DFT results

[DFT-LDA] Al3Ga2P3As2 [#44], (100) face, 7.9 Å slab: EA = 4.28 eV
[r2SCAN meta-GGA] InGaSb2 [P3m1], (11-20) surface, 6.7 Å film: EA = 4.42 eV
[rev-vdW-DF2] Sc2Ge2S5 [#164], 2D sheet, 2-layer: EA = 5.19 eV
[BLYP] cinnabar mercuric telluride, (10-10) face, 17.8 Å slab: EA = 4.00 eV; vs expt.: HgTe (F-43m): electron affinity 5.5 eV
[DFT (PBE)] HfSSe [#8], 2D sheet, thickness 1 layer: EA = 5.11 eV
[SCAN] diamond cubic Si [Fd-3m], (110) surface, 3.8 Å film, hydrogen-capped: EA = 2.88 eV
[HSE06@PBE] 4H-silicon carbide, (10-10) face, H-terminated 8.0 Å slab: EA = 1.86 eV
[r2SCAN meta-GGA] BeO [P42/mnm], (100) surface, 11.5 Å film: EA = 0.68 eV; vs expt.: BeO (P63mc): electron affinity 1.5 eV
[revPBE] AlGaInAs3 [#8], (010) face, 6.2 Å slab: EA = 4.54 eV
[DFT (PBEsol)] germanium monoselenide, 2D sheet: EA = 3.43 eV
[r2SCAN+D3(BJ)] Bi2Sb4Se6Te3 [#12], 2D sheet, thickness 1 layer: EA = 4.56 eV
[PBE0@PBE] SnGeSeTe [#26], 2D sheet, thickness 1 layer (remark: doubtful): EA = 2.94 eV
[r2SCAN meta-GGA] rock-salt PbSe [Fm-3m], (110) surface, 13.2 Å film: EA = 3.57 eV; vs expt.: PbSe (Fm-3m): electron affinity 4.2 eV
[RPBE] rutile germania [#136], (100) face, 11.2 Å slab: EA = 6.56 eV
[DFT (PBE)] Ga2NP [#156], (11-20) face, 5.3 Å slab: EA = 4.44 eV
[PBE+D3(BJ)] CuPt-type AlInP2, (11-20) face, 4.0 Å slab: EA = 3.55 eV
[DFT (PBEsol)] GeSb2SeTe3, neutral Te on the Se site in a sheet, supercell of 28 atoms (remark: doubtful): EA = 4.03 eV
[DFT-LDA] PbGeS3 [#14], 2D sheet, 2-layer: EA = 4.11 eV
[HSE06@PBE] ZnMgO2 [#166], (11-20) face, 7.4 Å slab: EA = 3.33 eV
[HSE06@PBE] B3Al2As5 [C2], (100) surface, 16.5 Å film: EA = 3.45 eV
[HSE06@PBE] CdHgZn2S4 [Cm], (010) surface, 7.9 Å film: EA = 3.90 eV
[DFT (PBE)] yttria [#56], (010) face, 18.2 Å slab: EA = 1.80 eV; vs expt.: Y2O3 (Ia-3): electron affinity 1.84 eV
[DFT (PBE)] VTaCdO6 [#8], (010) face, 3.7 Å slab: EA = 4.84 eV
[WC] CdMgTe2 [#156], (11-20) face, 9.2 Å slab: EA = 3.35 eV
[DFT (PBEsol)] HfTiO4, (100) film, about 8 Å thick: EA = 3.83 eV
[DFT-LDA] hafnium germanate [#65], (100) face, 12.9 Å slab: EA = 6.91 eV
[HSE06@PBE] Cd3ZnSe4 [#121], 2D sheet, 5-layer: EA = 4.60 eV
[HSE06@PBE] ZnCd2S2Se [#8], (010) face, 8.0 Å slab: EA = 3.70 eV
[DFT (PBE)] ilmenite sodium niobium oxide, (10-11) face, 13.4 Å slab: EA = 2.65 eV
[DFT (PBEsol)] PtHfS4, 2D sheet: EA = 5.18 eV
[DFT-LDA] β-indium monoselenide, 2D sheet, thickness 1 layer: EA = 4.52 eV; vs expt.: InSe (layered, R3m): electron affinity 4.45 eV (few layers)
[HSE06 hybrid DFT] TiSrBaO4 [#107], (100) face, 9.8 Å slab: EA = 1.49 eV